DFT results

Compound  Symmetry  Case  Theory  Remark  Result  experimental value
Co6PtNi  C2/m  -2.4% uniaxial strain along [100]  EAM (force field)  -  V/N 11.4 A^3/atom  -
Ir2Co2RhAl5  C2/m, #12  -  PET-OMat-S (machine-learned potential)  -  lowest q = 0 optical phonon frequency ν_opt (minus sign if imaginary) 133.5 cm⁻¹  -
SrGaSiH  P3m1, #156  +2.4% equibiaxial strain in (10-10)  MS2  doubtful  hole effective mass (harmonic mean over directions) 0.251 m0  -
La2CoPtO6  P21/c, #14  ferromagnetically ordered  GGA-PBEsol  -  unit-cell edge length a 5.450 Å; length of lattice vector b 5.786 Å; c 9.475 Å; calculated density 8.499 g/cm3; mean nearest-neighbour distance 2.097 Å; conventional unit-cell parameter β 124.8 degrees  La2CoPtO6 (P21/c): a = 5.574, b = 5.669 Å (130 K, time-of-flight neutron powder diffraction, on the paper's own axes)